Tl8C4Te2SeS (space group R3m), +2% biaxial strain in the (11-20) plane by GGA-PBEsol → lattice constant a 4.067 Å, lattice constant c 87.30 Å, density 8.307 g/cm³, mean distance to the nearest neighbour 2.412 Å, shortest distance from S to its first shell of neighbours 2.650 Å, longest distance from S to its first shell of neighbours 2.886 Å
TiSiC2 (space group P63mc) by GGA-PBE → lattice constant a 3.237 Å, lattice constant c 10.41 Å, density 3.514 g/cm³, mean distance to the nearest neighbour 1.925 Å, shortest distance from Ti to its first shell of neighbours 1.984 Å, longest distance from Ti to its first shell of neighbours 2.122 Å
half-Heusler BiCoZr by LDA → lowest optical phonon at the zone centre (negative if imaginary) 184.0 cm⁻¹
Zn2NCl (space group P3m1) by vdW-DF-cx → lowest optical phonon at the zone centre (negative if imaginary) 89.41 cm⁻¹
InAgO (space group Cmme) by GGA-PBEsol → formation energy -0.32 eV per atom
Cd2Zr (space group I4/mmm), -3% biaxial strain in the (001) plane by GGA-PBE (remark: doubtful) → energy relative to the unstrained cell 11.14 meV/atom
alpha-Zn3P2 (space group P42/nmc) by GGA-PBEsol → volume 17.9 Å³ per atom; vs measured: volume = 18.59 Å³/atom (diffraction)
GaCrF5 (space group Immm) by SevenNet-0 (machine-learned potential) → volume 13.6 Å³ per atom
TaWMo2P4 (space group Pmm2), +0.8% biaxial strain in the (001) plane by r²SCAN → longest distance from Mo to its first shell of neighbours 2.489 Å, strain normal to the (001) plane -0.625 %
CoLa2O4 (space group Cmce), started as Cmc21 by GGA-PBEsol (remark: doubtful) → density of states within about 0.4 eV of the Fermi level 0.300 states/eV per atom, spin polarisation near the Fermi level -52.54 %
hcp Ir (space group P63/mmc) by GGA-PBE → bulk modulus 343 GPa; vs measured: Ir (fcc, Fm-3m): bulk modulus = 370 GPa
ordered Hg0.5Zn0.5Se (space group R3m), +2.4% biaxial strain in the (11-20) plane by Stillinger-Weber (force field) → volume 26.0 Å³ per atom